First-principles data

Task: estimate the PBEsol result for monoclinic Ge6SSe3Te2 in C2/m.
Answer: volume 22 Å³ per atom

Task: estimate the MACE-MPA-0 (machine-learned potential) result for tetragonal Na2MnCoAs2 in P-4m2.
Answer: volume 19 Å³ per atom

Task: estimate the PBE+D3 result for rhombohedral BiInGa2O6 in R-3 (R-3 site ordering, fraction of unlike pairs = 100%).
Answer: volume 12 Å³ per atom

Task: estimate the PET-MAD-S 1.6 (machine-learned potential) result for FeB-type zirconium monogermanide.
Answer: volume 19 Å³ per atom

Q: What does SevenNet-l3i5 (machine-learned potential) give for rhombohedral Ge13Si in R3m (biaxial ε∥ = -1.5%, (10-10) plane)?
A: The volume is 23 Å³ per atom.

Task: estimate the PET-OMat-S (machine-learned potential) result for rhombohedral barium manganite in R3m.
Answer: volume 14 Å³ per atom
As measured, BaMnO3 (P63/mmc) has a volume of 13.03 Å³/atom (diffraction).

Q: What does r2SCAN give for cubic CdZnGa4O8 in F-43m?
A: The volume is 11 Å³ per atom.

Q: What does revPBE give for LiMnPO4 in P-42c?
A: The volume is 13 Å³ per atom.
When LiMnPO4 (Pnma) is measured, the volume is 10.81 Å³/atom (diffraction).

Task: estimate the PBE result for rhombohedral IrCo3GeSi3 in R3 (P = 2.5 GPa).
Answer: volume 12 Å³ per atom

Task: estimate the SevenNet-0 (machine-learned potential) result for rhombohedral AgGaSn2O6 in R3.
Answer: volume 12 Å³ per atom

Task: estimate the PET-OMAD-S (machine-learned potential) result for MgCu2-type ZrV2 (biaxial ε∥ = -2.4%, (001) plane).
Answer: volume 16 Å³ per atom
Measurements on unstrained ZrV2 (Fd-3m) find a volume of 17.15 Å³/atom (diffraction).

Q: What does PET-OMAD-S (machine-learned potential) give for trigonal Nb2CN in P3m1 (biaxial ε∥ = -1.5%, (0001) plane) (remark: doubtful: it relaxed to a cell whose proportions differ from the given one's by over 8%)?
A: The volume is 13 Å³ per atom.

Q: What does PBEsol give for trigonal Zn2SnSe2Te in P3m1 (P = 1.5 GPa) (remark: doubtful: it relaxed to a cell whose proportions differ from the given one's by over 8%)?
A: The volume is 22 Å³ per atom.

Q: What does PBE give for TaW2 in Fmmm?
A: The volume is 17 Å³ per atom.

Task: estimate the PBE result for Al5Co3Ni2 in Cmmm.
Answer: volume 12 Å³ per atom

Q: What does MACE-MPA-0 (machine-learned potential) give for skutterudite cobalt triarsenide?
A: The volume is 18 Å³ per atom.
When it is measured, the volume is 17.26 Å³/atom (diffraction).

Task: estimate the GFN1-xTB (tight binding) result for trigonal Sn2SiGe3 in P3m1 (biaxial ε∥ = +2%, (0001) plane).
Answer: volume 27 Å³ per atom

Q: What does PET-OMat-S (machine-learned potential) give for bcc iron (P = 8 GPa)?
A: The volume is 11 Å³ per atom.
Experimentally, Fe (Im-3m) at ambient pressure has a volume of 11.78 Å³/atom (298 K, diffraction).

Task: estimate the PBEsol result for In5Al2PAs6 in Imm2 (-1.5% biaxial strain in the (001) plane).
Answer: volume 26 Å³ per atom

Task: estimate the PBE+U result for Ni9Zn3O16 in C2.
Answer: volume 10 Å³ per atom

Q: What does revPBE give for rhombohedral LiSr3TaO6 in R-3c?
A: The volume is 15 Å³ per atom.

Q: What does RPBE give for cubic LaYTi2Se6 in Fm-3m?
A: The volume is 25 Å³ per atom.

Task: estimate the GFN1-xTB (tight binding) result for trigonal SnSi5C6 in P3m1.
Answer: volume 12 Å³ per atom

Q: What does PET-OMat-S+D3(BJ) (machine-learned potential) give for HgZn3Te4 in P3m1?
A: The volume is 30 Å³ per atom.